{"compound": "ordered Sn0.2Ge0.4Si0.4", "space_group": "No. 160", "system": "at 4 GPa", "method": "DFT-PBE", "change in volume [%]": -5.591}
{"compound": "NbPt2", "space_group": "Immm", "method": "vdW-DF-cx", "formation energy [eV per atom]": -0.7}
{"compound": "Al3C6Zr4", "space_group": "No. 194", "system": "at 2.5 GPa", "method": "SevenNet-l3i5 (machine-learned potential)", "volume [Å³ per atom]": 12}
{"compound": "AsNi2PSe6", "space_group": "No. 8", "system": "-1.2% biaxial strain in the (001) plane", "method": "rev-vdW-DF2", "volume [Å³ per atom]": 21}
{"compound": "MgO4SiZn", "space_group": "No. 74", "system": "+1.2% uniaxial strain along [001]", "method": "DFT-PBEsol", "longest distance from O to its first shell of neighbours [Å]": 1.675, "mean transverse strain [%]": -0.364}
{"compound": "SiGe", "space_group": "Pmna", "method": "Tersoff (force field)", "remark": "without LO-TO splitting", "highest zone-center phonon frequency [cm⁻¹]": 518, "observed": "Si0.5Ge0.5 (diamond-type random alloy, Fd-3m): highest zone-centre phonon = 490 cm⁻¹ (film, 300 K, Raman scattering)"}
{"compound": "HfSSe", "space_group": "No. 164", "method": "GW (G0W0@PBE)", "computed smallest direct gap [eV]": 2.492}
{"compound": "AgCrSSe", "space_group": "No. 160", "system": "+0.5% uniaxial strain along [0001]", "method": "DFT-PBEsol", "volume [Å³ per atom]": 19}
{"compound": "hexagonal lithium zinc antimonide", "space_group": "No. 186", "method": "HSE06@PBE", "computed smallest direct gap [eV]": 1.005}
{"compound": "gallium nitride", "system": "+3% biaxial strain in the (11-20) plane", "method": "LAK", "remark": "without LO-TO splitting", "highest zone-center phonon frequency [cm⁻¹]": 640, "observed": "unstrained GaN (P63mc): highest zone-centre phonon = 692 cm⁻¹ (300 K, inelastic x-ray scattering)"}
{"compound": "Sc2LuAlO6", "space_group": "R3", "system": "on the lattice of Ga2LuAlO6", "method": "DFT-PBE", "remark": "doubtful", "mean electron effective mass [electron masses]": 2.74}
{"compound": "Pb2BiTaO6", "space_group": "R-3", "method": "SevenNet-0 (machine-learned potential)", "elastic constant C44 [GPa]": 46.29, "Poisson's ratio (Hill average)": 0.348, "longitudinal speed of sound in a polycrystal [km/s]": 4.107, "transverse speed of sound in a polycrystal [km/s]": 1.983, "elastic Debye temperature [K]": 265.4}